First-principles data

* Pt4Pd (R-3m, no. 166): EAM (force field) V/N 14.9 A^3/atom
* Mg6ZnO7 (R-3m), +1% biaxial strain in the (11-20) plane: rigid-ion Morse (force field) V/N 9.6 A^3/atom
* tetragonal zirconium trialuminide, at 10 GPa: PET-OMat-S (machine-learned potential) V/N 16.0 A^3/atom [expt.: ZrAl3 (I4/mmm) at ambient pressure: volume = 17.26 Å³/atom (diffraction)]
* Zr2Ti3 (R-3m, no. 166): EAM (force field) (remark: without LO-TO splitting) maximum zone-center phonon frequency (no LO-TO splitting) 239 1/cm
* PbHgSe2 (P3m1, no. 156): GLLB-SC m_e* 0.17 m₀
* Ga2Al2N3As (P3m1, no. 156), on the lattice of Ga2Al2N3P: PBE N(E) within ~0.2 eV of E_F 0.151 states/eV per atom
* zinc silicon nitride (P3m1, no. 156), +1.5% biaxial strain in the (0001) plane: GW (G0W0@PBE) calculated direct band gap 1.793 eV
* rock-salt RbH (Fm-3m), +1.5% biaxial strain in the (001) plane, other dimensions held: HSE06@PBE calculated E_g 3.83 eV [expt.: unstrained RbH (Fm-3m): band gap = 4.91 eV (powder, optical transmission)]